Computed values

Ga3InTeSe3 [P3m1] by DFT (LDA) -> calculated energy band gap 0.20 eV
4H-SnS2 [P63mc], +0.8% biaxial strain in the (0001) plane by hybrid DFT (HSE06) -> calculated energy band gap 1.88 eV [expt.: unstrained SnS2 (4-layer polytype, P63mc): band gap 2.22 eV (optical absorption)]
LaLuO3 (lanthanum lutetium oxide) [P3m1], under biaxial strain of -1.6% in the (0001) plane by DFT (LDA) -> calculated energy band gap 4.04 eV [expt.: LaLuO3 (Pnma): optical gap 5.6 eV (at an unstated temperature, on a single crystal)]
Cd4La [I4/mmm] by DFT (r2SCAN) -> calculated energy band gap 0.00 eV
rock-salt lead monotelluride [Fm-3m], under biaxial strain of +1% in the (001) plane by PBE0@PBE -> calculated energy band gap 1.63 eV [expt.: unstrained PbTe (rock-salt, Fm-3m): band gap 0.3 eV]
InScYN3 [I4mm] by DFT (PBEsol) -> calculated energy band gap 0.56 eV
AlCuTa [Amm2], at p = 6 GPa by DFT (PBEsol) -> calculated energy band gap 0.00 eV
Si2GeSn [P3m1], uniaxial strain ∥ [0001]: +1.5% by DFT (r2SCAN) -> calculated energy band gap 0.00 eV
Sc2YLaO6 [Cm], uniaxial strain ∥ [100]: +0.75% by hybrid DFT (HSE06) -> calculated energy band gap 4.81 eV
SnHf2GeO8 [C2/m] by DFT (PBE) -> calculated energy band gap 1.34 eV
NbSc2SrO6 [R32], at p = 4.5 GPa by BLYP -> calculated energy band gap 0.00 eV
AlFe2Mo [I4/mmm], under biaxial strain of +0.75% in the (001) plane by DFT (PBEsol) -> calculated energy band gap 0.00 eV
ZnCdMgTe3 [P3m1] by DFT (PBEsol) -> calculated energy band gap 1.02 eV
ZrSc2As2Se2 [Pmmm], under biaxial strain of -2% in the (001) plane by DFT (LDA) -> calculated energy band gap 0.00 eV
AlGaSc2N4 [P3m1], under biaxial strain of -3% in the (0001) plane by RPBE+SOC -> calculated energy band gap 2.94 eV
SnSiO4 [Cmmm] by rSCAN -> calculated energy band gap 2.53 eV
ZnHgS2 [P-4m2], +1.5% uniaxial strain along [100], other dimensions held by GW (G0W0@PBE) -> calculated energy band gap 1.08 eV
Ga7P4Sb3 [Cm], 33% unlike-species pairs, Cm ordering by hybrid DFT (HSE06) -> calculated energy band gap 1.07 eV
Pb2OSe [P-4m2] by DFT (PBEsol) -> calculated energy band gap 0.00 eV
Mg3P2 (trimagnesium diphosphide) [P-3m1] by mBJ -> calculated energy band gap 1.90 eV [expt.: Mg3P2 (Ia-3): band gap 1.6 eV (approximate value)]
NiCoGeSi [Pmn2_1] by DFT (PBEsol) -> calculated energy band gap 0.00 eV
NbBr4 (niobium(IV) bromide) [C2/m] by PBE0 -> calculated energy band gap 2.51 eV
HfSn2Te3S2Se, sheet by DFT (PBE) -> calculated energy band gap 0.00 eV
Ge3Cl8 [P2_1/c], uniaxial strain ∥ [010]: +1.6% by HSE06@PBE -> calculated energy band gap 2.41 eV